First-principles data

tetragonal Ag₃SiS₄ in I4̄2m, no. 121; DFT-PBEsol; Allen–Dynes logarithmic average frequency: 8.9 meV; defect-free London length λ_L: 117 nm; superconducting coherence length in the clean limit: 41 nm; relative width of the superconducting gap distribution on the Fermi surface: 24 %; λ⟨ω²⟩: 331 meV²
SrSnO3 in Pnma, temperature: 300; Boltzmann equation in PET-OMat, on a structure that the potential relaxed and DFT didn't; average phonon thermal conductivity at 300 K from Boltzmann transport with an ML potential: 4.01 W/(m·K); MLIP-BTE lattice thermal conductivity κ_L in the best-conducting direction at 300 K: 4.46 W/(m·K); LTC in the most thermally resistive direction at 300 K from the phonon Boltzmann equation with MLIP force constants: 3.78 W/(m·K); anisotropy factor κ_lat(max)/κ_lat(min) at T = 300 K from the BTE with MLIP force constants: 1.18; isotopically pure mean κ_L at 300 K (MLIP, BTE): 4.03 W/(m·K); mean frequency-normalised phonon linewidth at 300 K from MLIP-based Boltzmann transport: 2.99 %
YPtIn in P-62m; the Boltzmann equation for a metal (r2SCAN, scaled by Ziman's formula, with PBEsol's spin-orbit correction); ρ_ph(77 K) from Ziman's formula (r2SCAN, with any SOC correction): 9.71 micro-ohm cm
Zr4Ta2C5 in C2/m; DFT-r2SCAN; ω_p,mid/ω_p,max (principal values): 0.77; flat-surface solar absorptance: 48 %; light transmittance τ_v of a layer of thickness 10 nm under daylight illumination: 30 %; plasmonic FOM (−Re ε/Im ε) at 633 nm: 0.00; reflectivity at 633 nm: 49 %; polarised reflectance contrast ΔR at 633 nm: 10 points
orthorhombic CaSeO₃ in Pnma, no. 62; DFT-r2SCAN; ρ_calc: 3.85 g/cm^3; E_hull (compound itself excluded from the hull): 22 meV per atom; cohesion energy: 4.64 eV atom⁻¹
K2PdO2 in Immm; DFT-r2SCAN; E_f: -1.20 eV atom⁻¹
triclinic NiVO₃ in P1̄, no. 2; r2SCAN+U (remark: without scattering by spins); lattice thermal conductivity along the a axis at 300 K from the Boltzmann transport equation with r2SCAN+U: 13.06 W/(m·K); r2SCAN+U phonon thermal conductivity in the b direction at 300 K from the Boltzmann transport equation: 11.68 W/(m·K); κ_ph ∥ c (300 K, BTE, r2SCAN with Hubbard U): 11.81 W/(m·K); r2SCAN+U Boltzmann-transport lattice thermal conductivity κ_l along the highest-κ direction at 300 K: 13.44 W/(m·K); average κ_L at 300 K without isotope scattering (r2SCAN+U, phonon BTE): 12.48 W/(m·K)
Hf2NiAl3 in R-3m; DFT-r2SCAN; shear modulus G: 104 GPa; elastic modulus (E): 251 GPa
monoclinic MnSiO₃ in C2/c, no. 15; Boltzmann equation in the hybrid HSE06; relative coherence contribution to the lattice thermal conductivity at 300 K (BTE, HSE06): 21.29 %; mean fractional phonon linewidth ⟨Γ/ω⟩ at T = 300 K from HSE06: 3.5 %
(332) tetragonal Sc₄CoPt surface in I422, no. 97; DFT-r2SCAN; specific surface energy: 1.44 J/m2
(110) tetragonal MgNiIn₄ surface in I4/mcm, no. 140, spin-unpolarized; r2SCAN+rVV10; specific surface energy: 0.80 J/m2
hexagonal ordered Mg₀.₂₅Cd₀.₇₅ in P6₃/mmc, no. 194, gap: HSE06, wavelength: 365, period: 100, width: 30, height: 150; r2SCAN, with independent particles; film n at 365 nm: 0.60; optical constant k of the film at 365 nm: 3.74
Li7Cu2N3 in R-3m; DFT-HSE06; theoretical energy band gap: 1.07 eV
1T-SiTe₂; rev-vdW-DF2; magnetic moment per atom: 0.00 Bohr magnetons per atom
tetragonal Sr₂Zn₇Al in P4̄m2, no. 115; r2SCAN, for the best-conducting or the mean polarisation; energy ħω_pl of the lowest plasma resonance (highest-conductivity or mean polarisation): 11.07 eV
(105) orthorhombic TlSn₂Se₃ surface in Immm, no. 71; r2SCAN+rVV10; work function: 4.43 eV
Co2Si-type Ni₂Ge; DFT-r2SCAN; magnetic moment per atom: 0.00 Bohr magnetons per atom
monoclinic AgInTeSe in Cc, no. 9; derived from AMSET without the carriers' screening of phonons (r2SCAN's bands fitted to HSE06's, with spin-orbit coupling), and from the phonons' Boltzmann equation (r2SCAN+rVV10); figure of merit zT at 600 K and optimal hole doping, with κ_l scaled from its 300 K value: 0.91
monoclinic SrZnB₂O₅ in C2/c, no. 15; r2SCANh, of the electrons alone, at long wavelengths; refractive index: 1.738; linear birefringence: 0.040
(101̄0) hexagonal CaIn₂Sb₂ surface in P6₃/mmc, no. 194; r2SCAN+rVV10; work function: 3.84 eV
(101̄) monoclinic Ba₂Zn₃F₁₀ surface in C2/m, no. 12; r2SCAN+rVV10; specific surface energy: 0.74 J/m2
(201) orthorhombic ScRuB₂ surface in Pnma, no. 62; DFT-r2SCAN; work function: 3.92 eV
(321) cubic Lu₃Au₃Bi₄ surface in I4̄3d, no. 220; DFT-r2SCAN (remark: may be polar); specific surface energy: 0.79 J/m2
rhombohedral Sb₂Se₃; r2SCAN+D4; atomic volume: 27.4 Å³/atom; vs experiment: Sb2Se3 (Pnma): volume 27.09 Å³/atom (diffraction)
Pd7ZnP2 in I4/mmm; DFT-r2SCAN; line resistivity at 8 nm linewidth and 300 K (square cross-section, r2SCAN with any spin-orbit coupling correction): 31.1 micro-ohm cm; τ_Drude (300 K, r2SCAN, SOC-corrected where applicable): 12.8 fs; ρ_ph(77 K) from Ziman's formula (r2SCAN, with any SOC correction): 3.11 micro-ohm cm; Drude plasma frequency from r2SCAN, SOC-corrected where applicable: 4.70 eV; (1/ρ)(dρ/dT) of the phonon-limited resistivity at 300 K in r2SCAN with any SOC correction: 0.359 % per K; resistivity anisotropy ρ_max/ρ_min (r2SCAN, with any spin-orbit correction): 1.28
tetragonal LaAgIn₅ in P4/mmm, no. 123; r2SCAN+rVV10; atomic volume: 25.4 Å³/atom
(110) orthorhombic Th₂CI₃ surface in Ibam, no. 72; DFT-r2SCAN; work function: 3.33 eV
monoclinic Ni₂V₄O₉ in Cc, no. 9; r2SCAN+U (remark: the magnetic order is undecided); magnetic moment per atom: 0.13 Bohr magnetons per atom
monoclinic Ba₃InN in C2/m, no. 12; r2SCAN, from the elastic constants; longitudinal sound velocity v_l (polycrystalline average): 2.45 km s⁻¹; v_t (polycrystal): 1.20 km s⁻¹; Debye characteristic temperature from elastic data: 111 K
half-Heusler NbRuSb; DFT-r2SCAN; shear modulus G: 73 GPa; elastic modulus (E): 194 GPa
Mg2Ga5 in I4/mmm; DFT-PBEsol; electrical resistivity of a square nanowire 8 nm wide at 300 K: 30.4 micro-ohm cm
orthorhombic Li₃Cd₂In₃ in Immm, no. 71; DFT-r2SCAN; ρ_calc: 5.98 g/cm^3; E_hull (compound itself excluded from the hull): 43 meV per atom; cohesion energy: 2.01 eV atom⁻¹; total DOS at the Fermi energy: 0.32 per eV per atom